PET-MAD-S 1.6 (machine-learned potential) predicts that Ge3Hf2Nb2 (space group C2/m) has a lowest Γ-point phonon frequency excluding acoustic modes (imaginary reported as negative) of 94.33 cm^-1.
WC predicts that SSiZr (space group P4/nmm) has a lowest Γ-point phonon frequency excluding acoustic modes (imaginary reported as negative) of 130.3 cm^-1.
BEEF-vdW predicts that Cd4S5Zn (space group I-4m2) has a bulk modulus K of 53 GPa.
DFT-r2SCAN predicts that PbSn4Te5 (space group C2/m) has an enthalpy of formation of -0.31 eV/atom.
TPSSh predicts that Ba5O15Sb3Ta (space group P3m1) (in the unit cell of Sr5TaSb3O15) has a computed direct band gap of 2.475 eV.
AM05 gives Pb2SeTe (space group P4/mmm) (in the unit cell of Ba2TeSe) a computed band gap E_g of 0.00 eV. As measured, unstrained PbSe0.5Te0.5 (alloy, Fm-3m) has a band gap of 0.3 eV (300 K, optical gap).
DFT-PBEsol predicts that CdCsPrSe3 (space group Cmcm) (biaxial ε_∥ = -2%, (001) plane) has a magnetization M of 0.33 μB per atom.
MACE-MPA-0+D3(BJ) (machine-learned potential) gives In2Se5 (space group Cc) a lowest Γ-point phonon frequency excluding acoustic modes (imaginary reported as negative) of 23.78 cm^-1.
DFT-r2SCAN predicts that Ni2SbZr (space group P6_3/mmc) has a volume of 15.8 A^3/atom.
DFT-r2SCAN predicts that B2BaO6Sc (space group R-3) (-1% uniaxial deformation along [1-100]) has a volume of 13.1 A^3/atom.
DFT-PBEsol predicts that Al4As3Sb (space group I212121) has an enthalpy of formation of -0.33 eV/atom.
DSH gives SrBi2O4 (space group C2/m) a computed direct band gap of 4.928 eV.
DFT (LDA) predicts that GaLi2MnSe4 (space group P2/m) (magnetic moments reversed on every other (100) plane) has a near-Fermi-level density of states (DOS, window half-width ≈ 0.4 eV) of 0.413 states/eV per atom and a largest local magnetic moment (spin contribution) of 3.545 μB.
DFT-HSE06 gives Br2CdI4InRb (space group C2) (biaxial ε_∥ = -0.75%, (001) plane) a d_max from I to its first coordination shell of 2.993 Å and a lattice strain Δd/d_0 of the (001) planes of 0.926 %.
PBEsol+SOC gives B20 MnSi (space group P213) a magnetization M of 0.49 μB per atom. When MnSi (P213) is measured, the saturation moment per atom is 0.2 μB (below Curie temperature).
DFT (LDA) predicts that BiAsSb2S3Te3 (space group Pm) (remark: doubtful: it includes the strain energy of another functional's geometry) has an enthalpy of formation of -0.14 eV/atom.
DFT-r2SCAN predicts that V2Nb2CN (space group P3m1) has an enthalpy of formation of -0.76 eV/atom.
WC gives In3La2S6Y (space group C2/m) (biaxial ε_∥ = +1.5%, (010) plane) a computed direct band gap of 1.577 eV.
DFT-PBEsol predicts that GeIrMnMo (space group F-43m) (-2% uniaxial deformation along [001]) (remark: doubtful) has a volume of 13.6 A^3/atom.
rev-vdW-DF2 gives Pt3TiTeSe7 (space group P3m1) (at 1 GPa) a near-Fermi-level density of states (DOS, window half-width ≈ 0.4 eV) of 0.425 states/eV per atom.
PET-MAD-S 1.6 (machine-learned potential) gives Ga3Y (space group Pm-3m) (-3% (001) biaxial strain, out-of-plane dimension fixed) an energy difference ΔE with respect to the unstrained lattice of 17.58 meV atom⁻¹ and an average in-plane stress (tensile positive) of -5.221 GPa.
r²SCAN+D3(BJ) predicts that C3H6N8O6 (space group P-1) (remark: doubtful) has a directionally averaged hole effective mass (harmonic mean) of 5.221 m0.
PET-OMat-S (machine-learned potential) predicts that MnRh2Se6 (space group C2/m) has an enthalpy of formation of -0.41 eV/atom.
PBEsol+DMFT predicts that L12 Co3Ti has a highest long-lived on-site d-electron moment in the paramagnetic (PM) phase of 0.343 μB, a largest instantaneous d-shell moment m_inst of 1.617 μB and a m*/m_band of 1.635.